First-principles data

Q: What does r2SCAN+rVV10 give for Li2In4AlAs3Se4 in I-4m2?
A: The ΔH<sub>f</sub> is -0.78 eV/atom.

Q: What does r2SCAN+U give for Be<sub>5</sub>Cu<sub>2</sub>SiO<sub>8</sub> in P2/m?
A: The compression modulus is 212 GPa.

Q: What does r²SCAN give for Al<sub>4</sub>Ga<sub>2</sub>O<sub>9</sub> in P6<sub>3</sub>cm?
A: The compression modulus is 190 GPa.

Task: estimate the r²SCAN result for Ta<sub>3</sub>SrO<sub>8</sub> in Amm2.
Answer: lowest of the three principal plasma energies 0.53 eV, principal plasma energy ratio ħω_p,mid/ħω_p,max 0.47, solar absorptivity of a planar surface 69 %, T<sub>vis</sub> (daylight, 10 nm thick film) 89 %, Q<sub>LSP</sub> (−ε′/ε″) at 633 nm 0.00 and R at 633 nm 20 %

Q: What does r²SCAN give for a (100)-oriented SnPd<sub>2</sub>Ca<sub>2</sub> surface in C2/c?
A: The work function is 3.01 eV.

Task: estimate the Boltzmann equation in r2SCAN result for Ga<sub>2</sub>BeO<sub>4</sub> in I-42d (temperature: 300).
Answer: average lattice thermal conductivity at 300 K from the Boltzmann transport equation with r2SCAN 24.49 W/(m K), 300 K lattice thermal conductivity (LTC) in the lowest-κ direction from r2SCAN Boltzmann transport calculations 23.95 W/(m K), r2SCAN Boltzmann-transport lattice thermal conductivity anisotropy (highest/lowest direction) at 300 K 1.07, average phonon linewidth-to-frequency ratio at 300 K from the Boltzmann transport equation with r2SCAN 0.63 % and proportion of κ<sub>L</sub> due to wave-like phonon tunnelling at 300 K (Boltzmann equation, r2SCAN) 1.48 %

Q: What does r²SCAN give for Zn<sub>13</sub>Sb<sub>8</sub>As<sub>2</sub> in C2?
A: The theoretical density is 6.27 g cm⁻³, the energy above the convex hull of competing phases is 47 meV atom⁻¹ and the cohesive energy is 2.02 eV/atom.

Q: What does r²SCAN give for B3 AlSb (temperature: 300)?
A: The lattice thermal conductivity κ<sub>L</sub> in the c direction at 300 K from the phonon BTE with the r2SCAN functional is 61.50 W/(m K).
Experiment gives it a thermal conductivity of 0.56 W/(cm K) (zincblende, polycrystal, 300 K, large grain).

Q: What does HSE give for Sn<sub>5</sub>Ti<sub>2</sub>Hf<sub>9</sub>O<sub>32</sub> in P2?
A: The calculated energy band gap is 5.00 eV.

Task: estimate the r²SCAN result for a (112)-oriented Th<sub>5</sub>Pb<sub>3</sub>O<sub>4</sub> surface in P4/mmm.
Answer: work function 3.16 eV

Q: What does HSE give for Sn<sub>2</sub>Lu<sub>2</sub>O<sub>7</sub> in Imma?
A: The atomic volume is 12.5 Å3/atom.

Q: What does DD-r2SCANH with spin-orbit coupling give for TaSnInO<sub>6</sub> in P4<sub>2</sub>nm?
A: The calculated energy band gap is 5.09 eV.

Task: estimate the r²SCAN result for AlTc<sub>2</sub>Ti in Fm-3m.
Answer: magnetic moment per atom 0.00 μB/atom

Task: estimate the r²SCAN result for InS in I4/mcm.
Answer: theoretical density 4.76 g cm⁻³, energy above the convex hull of competing phases 132 meV atom⁻¹ and cohesive energy 3.25 eV/atom
Measurements on InS (Pnnm) find a density of 5.18 g/cm³.

Q: What does r2SCAN+U give for V<sub>7</sub>InO<sub>18</sub> in C2 (remark: the magnetic order is undecided)?
A: The magnetic moment per atom is 0.08 μB/atom.

Q: What does r2SCAN, at 300 K with vibrations give for Zr5Fe24 in I-43m?
A: The V(300 K) from r2SCAN with phonon contributions is 13.77 Å3/atom.

Task: estimate the r2SCAN, from the Fermi surface result for Ga<sub>2</sub>PdY in Cmcm.
Answer: average plasma frequency 4.44 eV

Task: estimate the r²SCAN result for TiMgRb<sub>3</sub>Br<sub>9</sub> in P3m1.
Answer: calculated Kane parameter E<sub>p</sub> for the transition across the lowest direct bandgap 0.00 eV

Task: estimate the HSEsol result for Al<sub>2</sub>NaRbTe<sub>4</sub> in P4/mcc.
Answer: atomic volume 30.5 Å3/atom

Task: estimate the r²SCAN result for Zn<sub>2</sub>Pt<sub>4</sub>TaTi in P4/mmm.
Answer: theoretical density 15.81 g cm⁻³, energy above the convex hull of competing phases 59 meV atom⁻¹, cohesive energy 5.53 eV/atom and density of states at the Fermi energy 0.54 per eV per atom

Task: estimate the r2SCAN+rVV10 result for AlNaTe<sub>2</sub> in I-42d.
Answer: ΔH<sub>f</sub> -0.80 eV/atom

Task: estimate the r2SCAN+rVV10 result for Tl9BiTe6 in I4/m.
Answer: atomic volume 32.4 Å3/atom

Task: estimate the r²SCAN result for a (10-10)-oriented Ti<sub>3</sub>LiS<sub>4</sub> surface in P-3m1.
Answer: work function 4.38 eV

Task: estimate the r2SCAN+U result for VK<sub>3</sub>O<sub>4</sub> in Pnma.
Answer: calculated energy band gap 4.49 eV

Task: estimate the r2SCAN+U result for CuCsO in Cmcm (temperature: 300).
Answer: r²SCAN+U Boltzmann transport lattice thermal conductivity κ<sub>lat</sub> along [001] at 300 K 2.27 W/(m K)

Task: estimate the HSE result for marcasite-type RuAs2 in Pnnm.
Answer: calculated direct gap E<sub>g</sub>^dir 1.55 eV

Q: What does HSE give for GeO<sub>2</sub> in Pbcn?
A: The atomic volume is 9.2 Å3/atom.
In the lab, GeO2 (P42/mnm) shows a volume of 9.21 Å³/atom (diffraction).

Task: estimate the HSE result for Chevrel-phase UMo6S8.
Answer: magnetic moment per atom 0.00 μB/atom

Q: What does r2SCAN+D4 give for As<sub>2</sub>Te<sub>2</sub>Se in P2<sub>1</sub>/c?
A: The theoretical density is 5.45 g cm⁻³ and the energy above the convex hull of competing phases is 27 meV atom⁻¹.

Task: estimate the r2SCAN+U result for MnCoO<sub>3</sub> in R-3.
Answer: compression modulus 194 GPa

Task: estimate the r2SCAN+D4 result for ThPo<sub>4</sub>Te in Cmcm.
Answer: theoretical density 7.95 g cm⁻³, energy above the convex hull of competing phases 69 meV atom⁻¹ and density of states at the Fermi energy 0.01 per eV per atom

Task: estimate the Meep, on r2SCAN+rVV10 with the gap of HSE06 result for Bi<sub>3</sub>CdMg<sub>2</sub>Li<sub>3</sub> in Imm2 (gap: HSE06, wavelength: 346, period: 100, width: 30, height: 150).
Answer: wire grid polarizer contrast ratio at 346 nm 51.5 dB and 346 nm transmittance as a wire-grid polarizer 55 %